Q: What does PET-OMat-S (machine-learned potential) give for Pt2CuIn [P4/mmm, no. 123] (+1% [100] uniaxial strain)?
A: The cell volume per atom is 16 Å^3/atom.

Q: What does rVV10 give for ordered SnGeTe2.25S0.75 [P1, no. 1] (-3% [100] uniaxial strain)?
A: The strain energy Es is 3.601 meV atom⁻¹ and the uniaxial stress σ (positive in tension) is -1.197 GPa.

Q: What does optB86b-vdW give for MnFePt6 [P4/mmm, no. 123]?
A: The net spin moment is 1.1 μB/atom.

Q: What does DFT (PBE) give for CoNi3B2 [Fmm2, no. 42] ((001) biaxial strain, ε = +1.5%)?
A: The longest B bond length in the first coordination shell is 2.164 Å and the (001) out-of-plane strain is -1.095 %.

Q: What does DFT (PBEsol) give for cadmium zirconate [R3c, no. 161]?
A: The cell volume per atom is 13 Å^3/atom.

Q: What does r2SCAN meta-GGA give for Ag2Cu2Al [Immm, no. 71] ((100) biaxial strain, ε = -1.2%)?
A: The D(E) averaged from about 0.2 eV below to about 0.2 eV above EF is 0.263 states/eV per atom, the strain energy Es is 2.216 meV atom⁻¹ and the avg. in-plane stress (+ = tension) is -1.895 GPa.

Task: estimate the B3LYP result for SnPbO3 [Amm2].
Answer: calculated minimum direct band gap 4.588 eV
In the lab, SnPbO3 (Fd-3m) shows a band gap of 2.8 eV (powder, UV-vis diffuse reflectance).

Q: What does PBE+U give for MnNi2B2O6 [Pnnm, no. 58]?
A: The formation energy from the elements is -2.1 eV atom⁻¹.

Q: What does r2SCAN meta-GGA give for Ti2CSe2 [I4/mmm]?
A: The D(E) averaged from about 0.2 eV below to about 0.2 eV above EF is 0.382 states/eV per atom.

Task: estimate the DFT (PBE) result for IrNi3Ge2Si2 [Pm, no. 6] ((001) biaxial strain, ε = +3%).
Answer: D(E) averaged from about 0.2 eV below to about 0.2 eV above EF 0.336 states/eV per atom, strain energy Es 17.60 meV atom⁻¹ and avg. in-plane stress (+ = tension) 6.356 GPa

Task: estimate the DFT (PBEsol) result for a sheet of copper aluminum ditelluride (in-plane uniaxial ε = +3%, ⊥ shortest lattice translation) (remark: doubtful).
Answer: reciprocal of the direction-averaged inverse hole effective mass 0.368 m0

Task: estimate the DFT (PBEsol) result for Au3Ag3Sn2 [Pm, no. 6] (shear strain of +1.5% between the [001] and [010] directions) (remark: doubtful).
Answer: D(E) averaged from about 0.2 eV below to about 0.2 eV above EF 0.312 states/eV per atom